{"formula": "fcc Pt", "case": "neutral hydrogen at an interstitial site, 27-atom supercell", "xc": "rev-vdW-DF2", "density of states within about 0.4 eV of the Fermi energy [states/eV per atom]": 1.357}
{"formula": "V2TaMoC4", "sg": "C2/m, no. 12", "xc": "PBEsol", "minimum distance between any two atoms [Å]": 2.038}
{"formula": "HfCoNiSi2", "sg": "I-4m2, no. 119", "xc": "vdW-DF-cx", "density of states within about 0.2 eV of the Fermi energy [states/eV per atom]": 0.750, "largest single-site spin moment (m_max) [μB]": 0.001}
{"formula": "TiSnS3Se", "sg": "P3m1, no. 156", "case": "neutral titanium-on-tin antisite defect (next to 6 S), 36-atom supercell", "xc": "r2SCAN+D3(BJ)", "net spin magnetization integrated over the cell [μB]": 0.087, "largest single-site spin moment (m_max) [μB]": 0.051}
{"formula": "NaLi5Cl4Br2", "sg": "C2/m", "xc": "PBEsol", "mass per unit volume [g/cm3]": 2.686, "mean nearest-neighbour distance [Å]": 2.512, "a-axis lattice constant [Å]": 6.502, "cell parameter along the b axis [Å]": 11.23, "c-axis length [Å]": 6.491, "lattice parameter β (conventional cell) [°]": 110.3}
{"formula": "hcp Ag", "sg": "P63/mmc, no. 194", "case": "neutral vacancy, supercell size: 36 atoms, reference: pure elements", "xc": "MACE-MPA-0 (machine-learned potential)", "formation enthalpy [eV]": 0.8, "experiment": "Ag (Fm-3m): vacancy formation energy 1.1 eV (average of experimental values)"}
{"formula": "In", "case": "slab model of the (0001) surface, t ≈ 8 Å, outermost In atoms replaced with Ag", "xc": "PBEsol", "mean nearest-neighbour distance [Å]": 2.838, "thickness between the outermost atoms [Å]": 4.204, "substituent–host NN distance in the slab [Å]": 2.838}
{"formula": "TiSiO4", "sg": "I41md, no. 109", "xc": "LDA", "mh* (harmonic average over directions) [m₀]": 1.557}
{"formula": "SiO2", "sg": "C2, no. 5", "case": "silicon-site aluminum (site 1 of 3), 1/8 substitution", "xc": "PBE", "a-axis lattice constant [Å]": 7.766, "cell parameter along the b axis [Å]": 12.11, "c-axis length [Å]": 4.978, "⟨d⟩ from the doped site to its 4 NNs [Å]": 1.752, "lattice volume change on a per-atom basis [%]": 2.514}
{"formula": "AgHF2(11-20) surface", "sg": "R-3m, no. 166", "case": "7.4-Å-thick slab", "xc": "PBE", "calculated energy gap [eV]": 1.9}
{"formula": "face-centered cubic Ru(111) surface", "case": "13.0-Å-thick slab", "xc": "revPBE", "workfunction [eV]": 4.8, "experiment": "Ru (hcp, P63/mmc): work function 4.52 eV (photoelectric)"}
{"formula": "Cd4ZnSeS4", "sg": "Cm, no. 8", "xc": "PW91", "calculated energy gap [eV]": 1.0}
{"formula": "Hg2In(100) surface", "sg": "I4/mmm, no. 139", "case": "3.7-Å-thick slab", "xc": "PBE+D3", "workfunction [eV]": 3.8}
{"formula": "1T-HfS2", "sg": "P-3m1, no. 164", "case": "sulfur-site chlorine, doped at 1 in 18, biaxially strained by -3% in the (0001) plane", "xc": "LAK", "remark": "doubtful: it includes the strain energy of another functional's geometry", "energy of substitution [eV]": -0.2}
{"formula": "AlCl3", "sg": "Pm-3m", "xc": "r2SCAN", "me* [m₀]": 0.25}
{"formula": "ScGe(010) surface", "sg": "Cmcm, no. 63", "case": "10.0-Å-thick slab", "xc": "PBEsol", "density of states within about 0.2 eV of the Fermi energy [states/eV per atom]": 0.548}
{"formula": "SiGe2N4", "sg": "P21/m, no. 11", "xc": "PBEsol", "remark": "doubtful", "formation energy per atom [eV/atom]": -0.5}
{"formula": "CdSn3O4", "sg": "Amm2", "case": "sheet, 1 layer", "xc": "LDA", "remark": "doubtful", "conduction band minimum below the vacuum level [eV]": 4.0}
{"formula": "SnCdSSe", "sg": "R3m, no. 160", "case": "isolated sheet, 3 layers thick", "xc": "rev-vdW-DF2", "remark": "doubtful", "valence band maximum below the vacuum level [eV]": 5.1}
{"formula": "Ga3AlAsP2Sb", "sg": "Aem2, no. 39", "xc": "LDA", "calculated widest band gap in the vicinity of the Fermi level [eV]": 0.472, "calculated electronic gap between occupied and empty levels [eV]": 0.472}
{"formula": "AlGa2As3", "sg": "Cm, no. 8", "xc": "PBE0", "calculated energy gap [eV]": 2.5}
{"formula": "InGaP2", "sg": "P3m1", "case": "(11-20) surface, 4.0 Å film", "xc": "HSE06@PBE", "valence band maximum below the vacuum level [eV]": 6.1}
{"formula": "WMoN2", "sg": "P3m1, no. 156", "case": "molybdenum-site indium, 1/9 substitution", "xc": "PBEsol", "a-axis lattice constant [Å]": 2.949, "c-axis length [Å]": 6.273, "⟨d⟩ from the doped site to its 4 NNs [Å]": 2.371, "lattice volume change on a per-atom basis [%]": 2.113}
{"formula": "AgAl", "sg": "R-3m", "xc": "PW91", "mean atomic volume [A^3/atom]": 17, "experiment": "volume 17.18 Å³/atom (diffraction)"}